First-principles data

formula  symmetry  system  functional  remark  result  lab value
TiVO4  P21/c  +0.5% biaxial strain in the (001) plane  r2SCAN  -  maximum site-projected spin moment 0.985 μB  -
AlB2-type calcium disilicide  -  -  PBEsol  -  near-Fermi-level density of states (DOS, window half-width ≈ 0.2 eV) 0.505 states/eV per atom; ⟨v<sub>F</sub>⟩ 6.697 10⁵ m/s; energy difference ΔE with respect to the R-3m phase 55.96 meV atom⁻¹  -
SnGe2S3  Immm  -  PET-OMat-S (machine-learned potential)  without LO-TO splitting  maximum zone-center phonon frequency (no LO-TO splitting) 201 cm-1  -
Ni<sub>2</sub>CdO<sub>4</sub>  #141  -  BLYP  doubtful: it includes the strain energy of another functional's geometry  energy difference ΔE with respect to the Fd-3m phase -0.49 meV atom⁻¹  -
half-Heusler NiHfSi  -  -  PBE  -  V/N 16 Å³ per atom  -
beryllium selenate (BeSeO<sub>4</sub>)  #82  at the lattice parameters of BeSO<sub>4</sub>  B3LYP  -  theoretical minimum direct energy gap 6.787 eV  -
MgHgAl4O8  F-43m  -  PBE0@PBE  -  theoretical band-gap energy 4.8 eV  -
BaHfInSi2  Cmmm  -  PBE  -  density ρ 6.594 g cm⁻³; nearest-neighbor distance averaged over all atoms 2.778 Å; length of lattice vector a 10.94 Å; unit-cell parameter b 11.50 Å; unit cell dimension c 3.897 Å; first-shell ⟨d⟩ at the Si site 2.697 Å  -
GaAlSc<sub>2</sub>SiO<sub>8</sub>  #8  +1% (010) biaxial strain  PBEsol  -  direction-averaged hole mass m<sub>h</sub> (harmonic mean) 2.219 mₑ; elastic strain energy 2.159 meV atom⁻¹; direction-averaged in-plane stress σ<sub>ip</sub> (positive for tension) 3.275 GPa  -
HgZnSSe  #160  -  Stillinger-Weber (force field)  -  G<sub>VRH</sub> 28.27 GPa; Young's modulus (Voigt–Reuss–Hill average) 74.82 GPa; C<sub>11</sub> 110.9 GPa; C<sub>12</sub> 51.19 GPa; C<sub>13</sub> 48.55 GPa; C<sub>33</sub> 117.2 GPa  -
C15 Bi<sub>2</sub>K  -  +3.6% (001) biaxial strain  r2SCAN  doubtful  near-Fermi-level density of states (DOS, window half-width ≈ 0.2 eV) 0.580 states/eV per atom  -
Al<sub>2</sub>Ga<sub>2</sub>N<sub>3</sub>Sb  #156  -  PET-OMat-S (machine-learned potential)  -  V/N 15 Å³ per atom  -
CeLaTa2Se2  P4mm  -  PBE  -  heat of formation -0.6 eV atom⁻¹  -
4H-silicon carbide  -  under uniaxial strain of +2.4% in the [1-100] direction, other dimensions fixed  PBEsol  -  lowest q = 0 optical phonon frequency ν<sub>opt</sub> (minus sign if imaginary) 186.2 cm-1  -
zinc-blende GaSb  F-43m  -  PBE+D3  without LO-TO splitting  maximum zone-center phonon frequency (no LO-TO splitting) 216 cm-1  highest zone-centre phonon = 225.6 cm⁻¹ (zinc blende, Raman scattering)
Gd<sub>2</sub>SeP  #166  +0.5% (0001) biaxial strain  PET-OMat-S (machine-learned potential)  -  V/N 24 Å³ per atom  -
ordered Sc<sub>0.5</sub>In<sub>0.5</sub>N  #166  -  PBE  -  length of lattice vector a 3.286 Å; unit cell dimension c 15.77 Å; density ρ 6.346 g cm⁻³; nearest-neighbor distance averaged over all atoms 2.288 Å  -
Ge3Sn  P-3m1  +1.6% biaxial strain in the (0001) plane  GFN1-xTB (tight binding)  -  V/N 27 Å³ per atom  -
AlB3N4  Imm2  at 1.5 GPa  HSE03  -  theoretical band-gap energy 3.6 eV  -
Ni<sub>2</sub>Pd<sub>2</sub>Co<sub>3</sub>  #160  +1.6% (0001) biaxial strain  PBE  -  out-of-plane strain normal to (0001) -1.063 %  -
WTiTe<sub>8</sub>  #89  at the lattice parameters of HfWTe<sub>8</sub>  PBEsol  -  near-Fermi-level density of states (DOS, window half-width ≈ 0.2 eV) 0.311 states/eV per atom  -
ordered Zr<sub>0.25</sub>Hf<sub>0.75</sub>Si  #47  -  PBEsol  -  heat of formation -0.6 eV atom⁻¹  -
Hf<sub>2</sub>SrBaO<sub>6</sub>  #38  -  SevenNet-l3i5+D3(BJ) (machine-learned potential)  doubtful  G<sub>VRH</sub> 99.88 GPa; Young's modulus (Voigt–Reuss–Hill average) 249.5 GPa; C<sub>11</sub> 337.6 GPa; C<sub>12</sub> 81.02 GPa; C<sub>13</sub> 79.04 GPa; C<sub>33</sub> 338.1 GPa  -
magnesium bromide (MgBr<sub>2</sub>)  -  freestanding sheet  r2SCAN  -  E<sub>vac</sub> − E<sub>VBM</sub> 7.6 eV  -
MoSSe  #187  -1% uniaxial strain parallel to [0001]  PBE+D3(BJ)  without LO-TO splitting  maximum zone-center phonon frequency (no LO-TO splitting) 456 cm-1  MoSSe (P3m1): highest zone-centre phonon = 442 cm⁻¹ (film, 1 layer, 10 K, Raman)
Pb2SbNbO6  Pmm2  -  r2SCAN  -  V/N 17 Å³ per atom  -
Ta<sub>2</sub>TiHfSi<sub>4</sub>  #25  -  r2SCAN  -  heat of formation -0.3 eV atom⁻¹  -
Hf5NbC3N3  P3m1  -  r2SCAN  doubtful: it includes the strain energy of another functional's geometry  heat of formation -1.5 eV atom⁻¹  -
PtTaS<sub>4</sub>  #10  -  PBE+rVV10L  doubtful: it includes the strain energy of another functional's geometry  heat of formation -0.6 eV atom⁻¹  -
SrFI  P4/nmm  -  GW (G₀W₀@PBE)  -  theoretical minimum direct energy gap 6.557 eV  -
BiNiY  #216  at the lattice parameters of YPtBi  HSE06  -  magnetic moment 0.0 μB/atom  -
boron nitride (BN)  #42  at 1 GPa  HSE06  -  theoretical minimum direct energy gap 5.886 eV  BN (hexagonal (layered), P63/mmc): smallest direct gap = 6.42 eV (film, 300 K, photocurrent excitation spectroscopy)